First-principles data

We ran DFT-PBEsol on chalcopyrite MgGeSb2 (1.5 GPa) and found that its lowest optical-branch frequency at the BZ center (negative for an imaginary mode) is 28.07 cm^-1. When AlCuAuZr (F-43m) is calculated with DFT-HSE06, the second-order elastic constant C44 is 49.95 GPa, the Hill-averaged Poisson ratio is 0.388, the longitudinal sound speed in the polycrystalline material is 4.447 km/s, the polycrystalline shear wave velocity is 1.901 km/s and the Debye temperature from elastic wave velocities is 250.3 K. We ran DFT (LDA) on Li2GeSSe2 (Cmc21) and found that its ΔE_f is -0.8 eV/atom. When NiIrBa2O6 (Fm-3m) ((001)-plane biaxial strain: +1%) is calculated with DFT-PBEsol, the calculated band-gap energy is 0.0 eV. When Al2In2PSb2As (Pmm2) is calculated with PBEsol+D3(BJ)+SOC, the ΔE_f is -0.1 eV/atom. We ran DFT-PBEsol on Y2PtIn (P4/mmm) and found that its mean atomic volume is 23 Å³/atom. We ran LDA+U on Mg2TiO4 (C2/m) and found that its calculated band-gap energy is 3.1 eV. When CaHfIr2Al (I-4m2) is calculated with DFT-r2SCAN, the mean atomic volume is 20 Å³/atom. When Mo2Ga (I4/mmm) is calculated with rVV10, the ΔE_f is 0.0 eV/atom. We ran DFT-r2SCAN on GaTi4Ge (P4/mmm) and found that its theoretical density is 5.764 g/cm3, its average nearest-neighbour interatomic distance is 2.739 Å, its a-axis length is 3.283 Å, its unit-cell parameter c is 8.924 Å and its average distance from the Ti site to its 14 nearest neighbors is 2.941 Å. We ran SevenNet-0 (machine-learned potential) on AlCuAgPt (P42/mmc) and found that its mean atomic volume is 15 Å³/atom. When Cd4SrO5 (I4/m) is calculated with DFT-PBEsol, the calculated direct band gap is 0.769 eV. When CoRu2Mo (P4/mmm) is calculated with DFT-PBEsol, the second-order elastic constant C13 is 247.3 GPa, the second-order elastic constant C33 is 449.0 GPa, the second-order elastic constant C44 is 219.9 GPa, the direction-averaged ω_p is 6.147 eV, the Drude plasma frequency for light polarized in the basal plane is 6.290 eV and the intraband plasma energy for polarisation parallel to the c axis is 5.850 eV. We ran DFT-r2SCAN on Mo3Ta (P4/mmm) and found that its mean atomic volume is 16 Å³/atom. When Ti4SiGe3Te4 (I-42m) is calculated with MACE-MPA-0 (machine-learned potential), the shear modulus (VRH average) is 70.10 GPa, the Young's modulus E in the Hill approximation is 163.3 GPa, the largest normal-mode wavenumber at the simulation cell's Brillouin-zone center is 287.8 cm^-1, the Hill-averaged Poisson ratio is 0.165, the longitudinal sound speed in the polycrystalline material is 5.053 km/s and the polycrystalline shear wave velocity is 3.202 km/s. Experiment gives Mn2BaSb2 (tetragonal ThCr2Si2-type, I4/mmm) an ordered moment of 3.83 μB (single crystal, for Mn, 6 K, single-crystal neutron diffraction). We ran SCAN+rVV10 on Mn2BaSb2 (Fmmm) and found that its D(E) averaged from about 0.4 eV below to about 0.4 eV above E_F is 0.640 states/eV per atom, its spin polarisation near the Fermi level is -37.79 % and its max. atomic spin moment m_s is 3.912 Bohr magnetons. We ran SCAN+rVV10 on TaMo3Se7Te (P3m1) (at 4.5 GPa) and found that its mean atomic volume is 20 Å³/atom. When CdLiAgSiS4 (I-4) is calculated with DFT-PBEsol, the lowest optical-branch frequency at the BZ center (negative for an imaginary mode) is 47.18 cm^-1, the one-third of the trace of the high-frequency dielectric tensor is 5.776, the directionally averaged long-wavelength refractive index is 2.403 and the refractive index difference n_e − n_o is -0.049. In experiments on GaP (F-43m), the smallest direct gap is 2.78 eV (E0 end point of the alloy series). When GaP (Pa-3) is calculated with HSEsol, the calculated direct band gap is 0.806 eV. We ran DFT-HSE06 on InScSe2 (P63/mmc) ((0001)-plane biaxial strain: +1%) and found that its calculated band-gap energy is 0.6 eV. We ran SevenNet-0 (machine-learned potential) on AlMoNbTi (P4mm) (applied [001]–[110] shear of +1.8%) and found that its ΔE vs. the undeformed cell is 0.731 meV per atom and its shear stress τ is 0.791 GPa. We ran WC on WZnF6 (R-3) and found that its D(E) averaged from about 0.2 eV below to about 0.2 eV above E_F is 1.723 states/eV per atom. We ran HSE12s on Mn3AuN (P-4m2) and found that its calculated band-gap energy is 0.0 eV. When TiW3Si8 (P4/mmm) is calculated with PET-OMAD-S (machine-learned potential) (remark: without LO-TO splitting), the top zone-centre optical mode is 420 cm^-1.